First-principles data

Calculations on ordered Zr0.5Ti0.5O2 (I-4m2) with DFT (PBE) (remark: without LO-TO splitting) yield a top zone-centre optical mode of 635 cm^-1. In experiments on Zr0.5Ti0.5O2 (zirconium titanate, Zr/Ti disordered, Pbcn), the highest zone-centre phonon is 790 cm⁻¹ (powder, Raman spectroscopy).

Calculations on SrAg2Si2 (I4/mmm) (+2% biaxial strain in the (001) plane) with r2SCAN meta-GGA (remark: without LO-TO splitting) yield a top zone-centre optical mode of 399 cm^-1.

With PET-OMat-S (machine-learned potential), we obtain for Sn3S2Se (Immm) (remark: without LO-TO splitting) a top zone-centre optical mode of 178 cm^-1.

With GFN1-xTB (tight binding), we obtain for ordered Ge0.75Sn0.25 (P-4m2) (remark: without LO-TO splitting) a top zone-centre optical mode of 234 cm^-1.

With SevenNet-0 (machine-learned potential), we obtain for La2Co2GaAs (Imm2) (remark: doubtful: it relaxed to a cell whose proportions differ from the given one's by over 8%; without LO-TO splitting) a top zone-centre optical mode of 235 cm^-1.

Calculations on ordered AlAs0.5Sb0.5 (R3m) (under biaxial strain of -0.75% in the (0001) plane) with MACE-MPA-0 (machine-learned potential) (remark: without LO-TO splitting) yield a top zone-centre optical mode of 336 cm^-1.

Calculations on SnMoS4 (P-6m2) (+2% (0001) biaxial strain, out-of-plane dimension fixed) with PBE+D3(BJ) (remark: without LO-TO splitting) yield a top zone-centre optical mode of 411 cm^-1.

Calculations on HfZrN (Cmmm) with SevenNet-l3i5 (machine-learned potential) (remark: without LO-TO splitting) yield a top zone-centre optical mode of 473 cm^-1.